BaAl2ZrO6 (P-3m1) / MACE-MPA-0 (machine-learned potential) / enthalpy of formation: -2.93 eV per atom
LaAg5F8 (I-4m2) / PET-MAD-S 1.6 (machine-learned potential) / enthalpy of formation: -2.08 eV per atom
Ba2NiTeO6 (Fm-3m) / DFT (LDA) (remark: not the ground state; doubtful: it includes the strain energy of another functional's geometry) / enthalpy of formation: -2.17 eV per atom
Sr3SbBr3 (Pm-3m) / DFT-PBEsol / enthalpy of formation: -1.86 eV per atom
ordered Hf0.6Ti0.4S0.2Se1.8 (P3m1) / vdW-DF2 / enthalpy of formation: -1.29 eV per atom
NaAlSi (P-6m2) / optB88-vdW / enthalpy of formation: -0.06 eV per atom
YZn2 (Imma) / SevenNet-0 (machine-learned potential) / enthalpy of formation: -0.42 eV per atom [experiment: formation enthalpy -143.8 kJ/mol (powder, 298 K, zinc vapour pressure by dew point)]
YAgCuSi2 (I-4m2) / MS2 / enthalpy of formation: -0.42 eV per atom
ZrTiSe2Te2 (P3m1) / r²SCAN+SOC (remark: doubtful: it includes the strain energy of another functional's geometry) / enthalpy of formation: -1.17 eV per atom
BaAg4La (F-43m) / DFT-PBEsol / enthalpy of formation: -0.13 eV per atom
BeSnPAs (I212121) / optPBE-vdW / enthalpy of formation: -0.23 eV per atom
ordered Sc0.5In0.5N (Pmmn) / SCAN (remark: doubtful: it includes the strain energy of another functional's geometry) / enthalpy of formation: -1.04 eV per atom
Pb2Si5C (Cmm2) / WC (remark: doubtful: it includes the strain energy of another functional's geometry) / enthalpy of formation: 0.52 eV per atom
AgTlTe (Pnma) / DFT-PBEsol / enthalpy of formation: -0.17 eV per atom [experiment: formation enthalpy -63.59 kJ/mol (298 K, EMF)]
Ba2MgS2Cl2 (I4/mmm) / DFT (r2SCAN) / enthalpy of formation: -2.39 eV per atom
ordered Ga0.4Sc0.4Al0.2N (R3m) / BEEF-vdW / enthalpy of formation: -0.92 eV per atom
La2AgPt5Al4 (Cmmm) / hybrid DFT (HSE06) / enthalpy of formation: -1.10 eV per atom
SrLu2O4 (Cmcm) / DFT (r2SCAN) / enthalpy of formation: -3.61 eV per atom
Sc2SnSb (R-3m) / mBEEF / enthalpy of formation: -0.73 eV per atom
CaLaPd (Cmcm) / vdW-DF-cx / enthalpy of formation: -0.51 eV per atom
MgCuZn2 (P63/mmc) / PET-MAD-S 1.6 (machine-learned potential) / enthalpy of formation: -0.09 eV per atom
CdPbSb2 (I-42d) / TM (remark: doubtful: it includes the strain energy of another functional's geometry) / enthalpy of formation: 0.20 eV per atom
Zr3GaN (Cmcm) / PET-OMat-S (machine-learned potential) / enthalpy of formation: -1.10 eV per atom
SrNiCuZn (R3m) / DFT-PBEsol / enthalpy of formation: -0.15 eV per atom